Simulation summary

[HSE06] Cl2 Cs2 F4 Rh1 in I4/mmm: formation energy = -2.03 eV per atom
[HSE06+D3(BJ)] Al1 Cl1 Hg1 S1 in P3m1, In substitutional on Hg, on 1 of 9 sublattice sites: calculated widest gap near the Fermi level = 1.606 eV, calculated gap between filled and empty levels = 0.000 eV
[r2SCAN] chromium carbide (Cr23C6) in Fm-3m, Cl substitutional on C, on 1 of 6 sublattice sites: density of states within about 0.4 eV of the Fermi level = 0.848 states/eV per atom
[r2SCAN] scandium gallium aluminum nitride (Sc4GaAl2N7) in Cm: lattice constant a = 13.46 Å, lattice constant b = 3.071 Å, lattice constant c = 7.537 Å
[r2SCAN+D3(BJ)] Hf3N2O3 in Cmc21, P substituting for N (3-fold site), 1 in 8 (remark: doubtful: it includes the strain energy of another functional's geometry): substitution energy = 2.82 eV
[HSE06] Rh-Ga compound RhGa4 in P-42_1c, (001) face, 13.0 Å slab: density of states within about 0.2 eV of the Fermi level = 0.224 states/eV per atom
[PBEsol] Co5Si in P4/mmm, (101) surface, 5.0 Å film: work function = 4.60 eV
[HSE12] Ni-Ag-Sn compound Ni2AgSn, (100) film, ~9 Å thick ({0001} of the parent hexagonal lattice), outermost Sn replaced by Bi: work function = 4.36 eV
[LDA] Ti-V-Mn compound TiV2Mn in Immm, (100) face, 4.4 Å slab (remark: doubtful: it includes the strain energy of another functional's geometry): surface energy = 2.95 J/m²
[WC] CaMgS2 in Cmcm: electron effective mass = 0.57 electron masses
[r2SCAN] Ba-Pt-Au-Zn compound Ba6PtAu2Zn in R3, neutral Au vacancy (next to 1 Zn), supercell size: 30 atoms, reference: pure elements: formation energy = 1.51 eV
[PBEsol] Sc8GeAs5 in I-4, Sb substituting for As (site 1 of 2), 1 in 10: substitution energy = 0.98 eV
[N12] anti-rutile dititanium nitride, (101) face, 7.7 Å slab (remark: doubtful: it includes the strain energy of another functional's geometry): surface energy = 2.74 J/m²
[HSE06] calcium platinum aluminum germanide (CaPt2AlGe) in P4/nmm, neutral Ge-on-Al antisite defect, supercell size: 30 atoms, reference: pure elements (remark: doubtful: it includes the strain energy of another functional's geometry): formation energy = 0.64 eV
[r2SCAN+rVV10] Sc-Co-Ga compound Sc2Co3Ga in P6_3/mmc, (10-10) face, 8.6 Å slab: magnetic moment = 0.67 μB per atom
[LDA] S5 Se1 Zn6 in P31m, (10-10) face, 5.7 Å slab (remark: doubtful: it includes the strain energy of another functional's geometry): surface energy = 0.60 J/m²
[DSH] silicon(IV) oxide in C2/m, Ag substitutional on Si (site 2 of 3), on 1 of 12 sublattice sites: calculated gap between filled and empty levels = 5.538 eV, net spin moment of the cell = 1 μB, largest spin moment on one atom = 0.614 μB
[r2SCAN] Mg-Pd-Zn compound Mg2Pd8Zn in Cmmm, Cd substitutional on Mg, on 1 of 6 sublattice sites: substitution energy = 0.72 eV
[PBEsol] Rh5Ni4 in I4/mmm (remark: without LO-TO splitting): highest zone-center phonon = 250 cm⁻¹
[PBEsol] Sr-Mg-Pd compound SrMgPd in Pnma, (100) face, 15.0 Å slab: calculated band gap = 0.00 eV
[r2SCAN] S2 Sb1 Sn1 Y4 in P2/m: mean distance from S to its 6 nearest neighbours = 2.886 Å
[HISS] S1 Se2 Te2 Zn5 in Cm, (010) face, 8.2 Å slab: ionization energy = 6.37 eV
[r2SCAN] La-Ir-Sn compound La6IrSn2 in P-62m: lattice constant a = 8.522 Å, lattice constant c = 4.516 Å, density = 7.384 g/cm³, mean distance to the nearest neighbour = 3.217 Å, shortest distance between two atoms = 2.996 Å
[HSE06] tetragonal lanthanum orthoniobate, As substitutional on Nb, 12.5% As doping: calculated widest gap near the Fermi level = 5.876 eV, calculated gap between filled and empty levels = 5.876 eV; vs measured: LaNbO4 (C2/c): optical gap 4.35 eV (from a fit that allows for excitons, at an unstated temperature, by diffuse reflectance, on a powder)